Simulation summary

wurtzite boron phosphide, -1.2% biaxial strain in the (11-20) plane / WC / mean atomic volume: 11.3 Å³/atom [experimental value: unstrained BP (F-43m): volume 11.77 Å³/atom (diffraction)]
rhombohedral GaBP<sub>2</sub> (space group R3m, #160) / LDA / mean atomic volume: 15.4 Å³/atom
B2 IrAl (space group Pm-3m) / PET-OMat-S (machine-learned potential) / mean atomic volume: 13.7 Å³/atom
cubic cadmium telluride, +1.5% biaxial strain in the (001) plane / PET-OMat-S (machine-learned potential) / mean atomic volume: 36.7 Å³/atom [experimental value: unstrained CdTe (F-43m): volume 34.01 Å³/atom (diffraction)]
sudburyite (palladium antimonide) (space group P6<sub>3</sub>/mmc, #194) / PBEsol / mean atomic volume: 20.2 Å³/atom [experimental value: volume 20.10 Å³/atom (diffraction)]
chalcopyrite CuGaS2 (space group I-42d) / PBEsol / mean atomic volume: 18.3 Å³/atom [experimental value: volume 18.75 Å³/atom (diffraction)]
tetragonal VRb<sub>3</sub>O<sub>8</sub> (space group I-42m, #121) / PBEsol / mean atomic volume: 15.7 Å³/atom
hexagonal ZnKAs (space group P6<sub>3</sub>/mmc, #194), +1% uniaxial strain along [0001] / PBEsol / mean atomic volume: 26.1 Å³/atom [experimental value: unstrained ZnKAs (P63/mmc): volume 26.43 Å³/atom (diffraction)]